Computed values

Calculations on the (111) surface of LiNi2Be (Fm-3m) (no spin) with DFT (PBEsol) yield an E_surf of 1.97 J/m2. Calculations on a (110)-oriented chalcopyrite ZnSnP2 surface with DFT (r2SCAN) yield an E_surf of 0.83 J/m2. With rev-vdW-DF2, we obtain for PoCO3 (R3m) a magnetic moment per atom of 0.00 μB/atom. With an independent-particle absorption spectrum (r2SCAN, shifted to G0W0's gap), we obtain for TaSiO4 (C2/m, monoclinic) a computed optical absorption edge minus bandgap of 0.52 eV, a Δn at 589 nm of 1.131 and an index of refraction at 589 nm of 2.51. Calculations on In3GaSb4 (indium gallium antimonide) (P-43m, cubic) with r2SCAN+rVV10 yield a bulk elastic modulus of 48 GPa. With DFT (r2SCAN), we obtain for Ta2P (tantalum phosphide) (P63/mmc, hexagonal) a ΔE_f of -0.46 eV/atom. With G0W0 with spin-orbit coupling, we obtain for InTa(CN2)F4 (I-4m2, tetragonal) a computed E_g of 4.97 eV. With DFT (r2SCAN), we obtain for Dy3Cu3Sb4 (I-43d) (remark: 4f moments left out) a magnetic moment per atom of 0.00 μB/atom. With r2SCAN+rVV10, we obtain for BiSb3Te6 (R-3m, rhombohedral) a computed E_g of 0.37 eV. Experiment gives BiSb3Te6 (alloy, R-3m) a band gap of 0.17 eV (FTIR absorption edge). With G0W0 with spin-orbit coupling, we obtain for MgZnO2 (Cmmm) a computed E_g of 4.62 eV. Experimentally, MgZnO2 (alloy, P63mc) has a band gap of 4.5 eV (film). Calculations on the (010) facet of ScIn3Ti2Se10 (scandium indium titanium selenide) (C2/m, monoclinic) with r2SCAN+rVV10 yield an E_surf of 0.42 J/m2. With the Bethe-Salpeter equation (on r2SCAN's bands), we obtain for TiOBr2 (Imm2) a Bethe-Salpeter binding energy E_b of the first singlet exciton of 0.645 eV, an energy of the lowest singlet exciton relative to the lowest triplet of 38.4 meV, an oscillator strength of the first bright exciton along its strongest polarization direction of 0.3 per nm³, a first bright exciton's total oscillator strength of 0.11 per nm³, an offset above S_1 of the lowest singlet exciton that is not optically dark of 295 meV and a splitting between the lowest singlet and the lowest bright exciton of 295 meV. With DFT (r2SCAN), we obtain for Ni4GeSi3 (Pm, monoclinic) a shear modulus of 86 GPa and a Young's modulus of 221 GPa. Calculations on SnICl (Pmn21, orthorhombic) with hybrid DFT (HSE06) yield a computed minimum vertical gap between the valence and conduction bands of 2.93 eV and a computed E_g (with SOC) of 2.60 eV. Calculations on NaLi4F5 (sodium lithium fluoride) (R-3m, rhombohedral) with DFT (r2SCAN) yield a magnetic moment per atom of 0.00 μB/atom. With hybrid DFT (HSE06), we obtain for 4H-ZnS (P63mc) an average volume per atom of 20.0 Å³/atom. In the lab, it shows a volume of 19.81 Å³/atom (4-layer polytype, diffraction).